DFT results

Compound, Space group, Case, Functional, Result, expt.
B2AsP, "P-4m2, no. 115", "(1,1) superlattice", MGGAC, hole effective mass (harmonic mean over directions) 0.266 mₑ; median of the optical transition energies 6.727 eV, -
GaHf2, "I4/mcm, no. 140", -, DFT (PBEsol), density of states within about 0.4 eV of the Fermi energy 1.024 states/eV per atom, -
SnNi3, "P63/mmc, no. 194", -, PBEsol+DMFT, calculated energy band gap 0.00 eV, "band gap 0 eV (metallic, no gap)"
CoBa2Ge, "R3m, no. 160", -, DFT (r2SCAN), density of states within about 0.4 eV of the Fermi energy 1.113 states/eV per atom, -
cadmium cyanamide (CdCN2), "R-3m, no. 166", -, DFT (PBEsol), mean atomic volume 13.1 Å3/atom, volume 13.10 Å³/atom (diffraction)
Al3ZrHf, "C2, no. 5", "(4,4) superlattice", BEEF-vdW, mean atomic volume 18.4 Å3/atom, -
LiNbO3-type magnesium metatitanate, "R3c, no. 161", -, hybrid DFT (HSE06), E_f -3.12 eV atom⁻¹, "MgTiO3 (R-3): formation enthalpy -1570 kJ/mol (298 K, Kubaschewski's thermochemical tables)"
InZrHfN, "P2/m, no. 10", "(1,1) superlattice", MACE-MPA-0 (machine-learned potential), E_f -1.05 eV atom⁻¹, -